Calculated properties

[BLYP] In4CdZnO8 (space group F-43m, cubic): atomic volume = 14.6 Å^3/atom
[AM05] Ni2OS (space group P-6m2), at 10 GPa: atomic volume = 10.0 Å^3/atom
[EAM (force field)] NiAl7 (space group P-6m2), +0.75% biaxial strain in the (0001) plane: atomic volume = 15.7 Å^3/atom
[PBEsol] Nb2ZrHfO8 (space group Pmm2, orthorhombic): atomic volume = 10.6 Å^3/atom
[PBE+D3(BJ)] Ti4HfS5Se5 (space group P3m1, trigonal): atomic volume = 19.9 Å^3/atom
[PET-OMat-S (machine-learned potential)] Al4CoTh (space group Cmcm, orthorhombic): atomic volume = 18.1 Å^3/atom
[Tersoff (force field)] Ge5Si3 (space group P3m1), +1.6% uniaxial strain along [1-100]: atomic volume = 21.8 Å^3/atom
[PBEsol] MoP (space group P63/mmc), +2% biaxial strain in the (0001) plane: atomic volume = 14.5 Å^3/atom [measured: unstrained MoP (P-6m2): volume = 14.35 Å³/atom (diffraction)]